crystal, space group, system, experiment, method, result
Bi2O2Se, C2/c, "(001) surface, 8.6 Å film", -, GW (G₀W₀@PBEsol), calculated minimum direct energy gap 3.281 eV
Li3BrI2, Imm2, -, -, GGA-PBEsol, calculated minimum direct energy gap 4.195 eV
(100) orthorhombic GaAlBAs3 surface, "Imm2, no. 44", 3.8 Å thick film, -, LDA, calculated minimum direct energy gap 1.308 eV
(101) tetragonal SnGe2 surface, "I41/amd, no. 141", "d_slab = 8.2 Å, hydrogen termination", -, HSE, calculated minimum direct energy gap 1.099 eV
(11-20) trigonal MgPb2S2Se surface, "P3m1, no. 156", 10.1 Å thick film, -, EV93, calculated minimum direct energy gap 1.247 eV
(010) orthorhombic InGa4Sb5 surface, "Imm2, no. 44", 10.9 Å thick film, -, HSE, calculated minimum direct energy gap 1.228 eV
monoclinic Sn2Zr3Se8, "C2/m, no. 12", -, -, HISS, calculated minimum direct energy gap 1.708 eV; hole effective mass (harmonic mean over directions) 0.488 m0
(100) tetragonal GeSc2Te4 surface, "I-4m2, no. 119", 8.8 Å thick film, -, HSE, calculated minimum direct energy gap 1.173 eV
(100) monoclinic BaPdO3 surface, "C2/m, no. 12", 4.9 Å thick film, -, HSE, calculated minimum direct energy gap 3.511 eV
monoclinic In2Ga4Te3S3, "Cm, no. 8", "2D sheet, 2L", -, vdW-DF3-opt1, calculated minimum direct energy gap 0.932 eV
orthorhombic CaAgSb, "Pnma, no. 62", -, -, HSE12, calculated minimum direct energy gap 0.965 eV
hexagonal PbO, "P63mc, no. 186", "2D sheet, 1L", "bulk PbO (P4/nmm): smallest direct gap 2.84 eV (300 K, optical absorption)", HSE, calculated minimum direct energy gap 3.409 eV; hole effective mass (harmonic mean over directions) 1.479 m0
(100) tetragonal AgCuIn2S4 surface, "I-42m, no. 121", 14.1 Å thick film, -, HSE, calculated minimum direct energy gap 1.295 eV
vacancy-ordered double perovskite Rb2HfCl6, Fm-3m, -, -, GGA-PBEsol, calculated minimum direct energy gap 4.026 eV
trigonal HfPt2O6, "P-31m, no. 162", -, -, r²SCAN, calculated minimum direct energy gap 2.094 eV
In2AlPAs2, I-4m2, "(100) surface, 8.3 Å film", -, GGA-PBEsol, calculated minimum direct energy gap 1.239 eV
MgCdZnTe3, -, "(010) film, about 9 Å thick (on the ordered crystal's own axes)", -, HISS, calculated minimum direct energy gap 3.158 eV
Ga3Al2P3Sb2, Imm2, "(100) surface, 6.1 Å film", -, HSE, calculated minimum direct energy gap 1.109 eV
(010) monoclinic AgBi2O3F surface, "P21/m, no. 11", 8.9 Å thick film, -, HSEsol+SOC, calculated minimum direct energy gap 2.918 eV
(100) tetragonal Mg2La2Sb2N surface, "I4/mmm, no. 139", 9.1 Å thick film, -, HSE, calculated minimum direct energy gap 0.322 eV
(111) vacancy-ordered double perovskite Cs2HfBr6 surface, -, 12.4 Å thick film, -, HSE12s, calculated minimum direct energy gap 4.686 eV
trigonal Mg2Ga2S5, "P-3m1, no. 164", -, -, HISS, calculated minimum direct energy gap 2.960 eV; hole effective mass (harmonic mean over directions) 0.813 m0
CaCl2, -, "(101) thin film, ~14 Å thick, outermost Cl replaced by Br", -, HSE, calculated minimum direct energy gap 5.688 eV
trigonal Ca2MgS3, "P-3m1, no. 164", -, -, HSE, calculated minimum direct energy gap 4.436 eV